BaAuZn2 in R-3m, at the lattice parameters of BaPdZn2 by r2SCAN+SOC → density of states within about 0.2 eV of the Fermi level 0.622 states/eV per atom, mean Fermi velocity 5.292 10⁵ m/s
ScMnAsO in P4/nmm, +1% biaxial strain in the (001) plane by rVV10 → theoretical band gap 0.00 eV
LiAu2Si in Fm-3m by r2SCAN-L → density of states within about 0.2 eV of the Fermi level 0.266 states/eV per atom, mean Fermi velocity 9.279 10⁵ m/s
Zn3Ta2O8 in Cmce by PET-OMAD-S (machine-learned potential) → bulk modulus 115 GPa
MnFe2ZnN in P4/mmm by HSE06 → density of states within about 0.2 eV of the Fermi level 0.273 states/eV per atom, spin polarisation near the Fermi level -58.66 %, largest spin moment on one atom 3.494 μB
OsAu5 in Cmmm by mBEEF → energy of formation 0.46 eV/atom
MgZnGeS4 in I-4, under uniaxial strain of +2.4% in the [110] direction by r2SCAN → volume 22.0 Å³/atom
TiRu3RhAl3 in Amm2 by PBEsol → density of states within about 0.2 eV of the Fermi level 0.500 states/eV per atom, shear modulus (Hill average) 116.8 GPa, Young's modulus (Hill average) 298.2 GPa, Poisson's ratio (Hill average) 0.276, longitudinal speed of sound in a polycrystal 6.753 km/s, transverse speed of sound in a polycrystal 3.754 km/s
Nb4Rh4SbP3 in P-43m by PBEsol → shear modulus (Hill average) 19.78 GPa, Young's modulus (Hill average) 57.36 GPa, elastic constant C11 204.1 GPa, elastic constant C12 183.4 GPa, elastic constant C44 30.46 GPa, Poisson's ratio (Hill average) 0.450
N4IBr3Cl4 in P-1 by HSE06+D3(BJ) → volume 28.7 Å³/atom
ZrTi5N6 in P4/mmm by vdW-DF3-opt1 → density of states within about 0.4 eV of the Fermi level 0.408 states/eV per atom
WTa2V3C3 in P3m1 by optPBE-vdW → density of states within about 0.2 eV of the Fermi level 0.464 states/eV per atom
InGa5Al2P8 in R3m by PET-OMAD-S (machine-learned potential) → shear modulus (Hill average) 41.53 GPa, Young's modulus (Hill average) 105.6 GPa, elastic constant C11 140.0 GPa, elastic constant C12 49.13 GPa, elastic constant C13 40.57 GPa, elastic constant C33 153.4 GPa
AgCuCl6 in P312 by SevenNet-l3i5 (machine-learned potential) → energy of formation -0.18 eV/atom
zinc germanium dinitride (ZnGeN2) in I-42d by PBEsol on HSE06 bands + SOC → electron mobility at 300 K (mean over directions) 1119 cm²/(V s), electron mobility at 300 K (in the basal plane) 1086 cm²/(V s), electron mobility at 300 K (along c) 1183 cm²/(V s), hole mobility at 300 K (mean over directions) 96.12 cm²/(V s), hole mobility at 300 K (in the basal plane) 77.41 cm²/(V s), hole mobility at 300 K (along c) 133.6 cm²/(V s); vs observed: ZnGeN2 (alloy, P63mc): electron mobility 17 cm²/(V s) (film, 295 K, Hall mobility, Hall effect); ZnGeN2 (phase not stated): electron mobility 17 cm²/(V s) (highest obtained, unintentionally n-type, defective film on sapphire), electron mobility 17 cm²/(V s) (298 K, Hall mobility, highest among MOCVD films on sapphire, unintentional n-type 2e18-2e19 cm-3)
HfSn2SiO8 in I-4m2 by r2SCAN → energy of formation -2.41 eV/atom
CdSiN2 in I-42d by r2SCAN → lattice constant a 4.812 Å, lattice constant c 8.165 Å, density 5.920 g/cm³, mean distance to the nearest neighbour 1.882 Å, shortest distance from N to its first shell of neighbours 1.747 Å, longest distance from N to its first shell of neighbours 1.747 Å
Ba2IrZnO6 in Fm-3m, under 12 GPa by MACE-MPA-0 (machine-learned potential) (remark: not the ground state) → volume 12.8 Å³/atom
Mg2CdZnS4 in P-42m by LDA → mean electronic relative permittivity 5.159, long-wavelength refractive index (mean over directions) 2.271, birefringence (extraordinary less ordinary index) -0.035
Bi2O2Se in I4/mmm, +3% shear strain between [001] and [110] by r2SCAN → theoretical band gap 0.85 eV
CsCaBrCl2 in P4/mbm by optB88-vdW (remark: doubtful: it includes the strain energy of another functional's geometry) → energy of formation -2.53 eV/atom
Ba2HfMnO6 in Fm-3m by HSE06 (remark: not the ground state) → volume 13.0 Å³/atom
NbTiSi in I4/mmm, at the lattice parameters of HfTiSi by r2SCAN → lowest optical phonon at the zone centre (negative if imaginary) 105.0 cm⁻¹
In2Al2PSb3 in P3m1 by SOGGA → lowest optical phonon at the zone centre (negative if imaginary) 26.55 cm⁻¹